[r2SCAN meta-GGA] K2CoGe2O6 [C2221]: magnetic moment = 0.3 μB/atom
[DFT (PBEsol)] ScCrFeCoO6 [R3], +1.5% [1-100]/[0001] shear strain: mean distance to the nearest neighbour = 1.937 Å, shortest distance from Fe to its first shell of neighbours = 1.955 Å, longest distance from Fe to its first shell of neighbours = 2.127 Å
[DFT (PBEsol)] CaTe3 [P4/mmm]: mean Fermi velocity = 15.38 10⁵ m/s
[PET-OMat-S (machine-learned potential)] FePd3 [P4/mmm] (remark: not the ground state): formation energy = -0.1 eV/atom [experiment: FePd3 (Pm-3m): formation enthalpy -63.99 kJ/mol, or -0.1658 eV/atom (high-temperature direct synthesis calorimetry)]
[RPBE] Cs2AgLaCl6 [Fm-3m]: Poisson's ratio (Hill average) = 0.367, longitudinal speed of sound in a polycrystal = 2.933 km/s, transverse speed of sound in a polycrystal = 1.345 km/s, elastic Debye temperature = 137.1 K
[DFT-LDA] AgCu3O2 [Cmce], under biaxial strain of -2% in the (001) plane (remark: doubtful): mean in-plane stress, positive in tension = -0.974 GPa
[DFT (PBEsol)] Nb2Si2CGe3 [Amm2]: volume = 18 Å³/atom
[r2SCAN+D3(BJ)] Ca3PSb [Pmm2], under biaxial strain of -2.25% in the (010) plane: volume = 33 Å³/atom
[r2SCAN meta-GGA] Ti3VSi8 [Amm2], biaxially strained by -2.4% in the (001) plane, cell otherwise fixed: mean distance to the nearest neighbour = 2.427 Å, shortest distance from Ti to its first shell of neighbours = 2.495 Å, longest distance from Ti to its first shell of neighbours = 2.784 Å
[PET-OMat-S (machine-learned potential)] TaO2F [P42/mmc], -3% biaxial strain in the (001) plane: energy relative to the unstrained cell = 45.17 meV/atom, mean in-plane stress, positive in tension = -16.95 GPa
[r2SCAN meta-GGA] La2O3 [P6/mmm], relaxed from P321 (remark: doubtful: it includes the strain energy of another functional's geometry): energy relative to the P-3m1 structure = 261.5 meV/atom
[DFT (PBEsol)] CuSbCl2I2 [P3m1], at 1 GPa: density of states within about 0.2 eV of the Fermi level = 0.574 states/eV per atom